First-principles data

formula, symmetry, case, theory, remark, ionization energy [eV], experiment
(110) Na3Cu2F5 surface, I4/mmm, 7.1 Å thick film, DFT (PBEsol), -, 3.25, -
(110) InP surface, -, 8.3 Å thick film, HSEsol, -, 5.69, "ionisation energy 5.69 eV ((110) face, photoelectric threshold)"
(010) CuInSSe surface, Cc, 4.1 Å thick film, DFT (PBE), -, 5.38, -
(110) B1 RbH surface, -, 10.5 Å thick film, PBE+D3(BJ), -, 3.15, -
wurtzite GaAs, P63mc, "(10-10) surface, 10.4 Å film", DFT (PBEsol), -, 4.93, GaAs (F-43m): ionisation energy 5.5 eV (sum of gap and electron affinity)
GeSb2Se4, R3m, "sheet, 1 layer", HSE06 hybrid DFT, doubtful, 5.13, -
(110) rock-salt SrS surface, Fm-3m, 12.7 Å thick film, SCAN, -, 4.29, -
Ga2AlN3, P3m1, "(11-20) surface, 4.8 Å film", HSE06 hybrid DFT, -, 6.19, -
InGaSe2, R3m, "two-dimensional structure, 4-layer", optB88-vdW, doubtful, 5.74, -
(010) Ge2SSe surface, Cm, 9.6 Å thick film, RPBE, -, 4.52, "Ge2SSe (alloy, Pnma): ionisation energy 5.6 eV (XPS)"
(001) monoclinic ZrO2 surface, -, 5.2 Å thick film, DFT-LDA, -, 7.49, -
(100) monoclinic AlNbO4 surface, -, 11.7 Å thick film, DFT (PBE), -, 7.64, -
Ge2CO2, I-4m2, "sheet, 2 layers", PBE+D3(BJ), -, 7.57, -
(010) MgCd3S4 surface, P21/m, 9.5 Å thick film, r2SCAN meta-GGA, -, 5.04, -
(110) GaSb surface, -, 17.6 Å thick film, DFT (PBEsol), -, 4.49, "ionisation energy 4.76 eV (single crystal, (110) face, photoelectric threshold)"
Bi4AsTe4Cl, C2/m, "two-dimensional structure, 1 layer thick", PBE+D3(BJ), -, 4.87, -
(11-20) Al5PAs4 surface, R3m, 8.0 Å thick film, HSE06 hybrid DFT, -, 5.90, -
2H-ScCuO2, P63/mmc, "(11-20) surface, 6.5 Å film", r²SCAN+D3(BJ), -, 4.32, -
CdSnS2, R3m, "two-dimensional structure, 3-layer", r²SCAN+D3(BJ), doubtful, 6.47, -
SnO2, -, "phosphorus incorporated on the oxygen sublattice (PO) in a sheet, P doping level: 4.17%", DFT (PBEsol), doubtful, 7.29, -
(11-20) K4ZnAs2 surface, R-3m, 8.5 Å thick film, PBEsol+D3(BJ), -, 2.31, -
(11-20) 2H-GaP surface, -, 9.7 Å thick film, HSE06@PBE, -, 5.91, GaP (F-43m): ionisation energy 5.83 eV (photothreshold)
Sb4SSe2Te3, Cm, "two-dimensional structure, 1 layer thick", PBE+D3(BJ), doubtful, 4.84, -
4H-CdI2, -, "two-dimensional structure, 1 layer thick", r²SCAN+D3(BJ), -, 6.64, -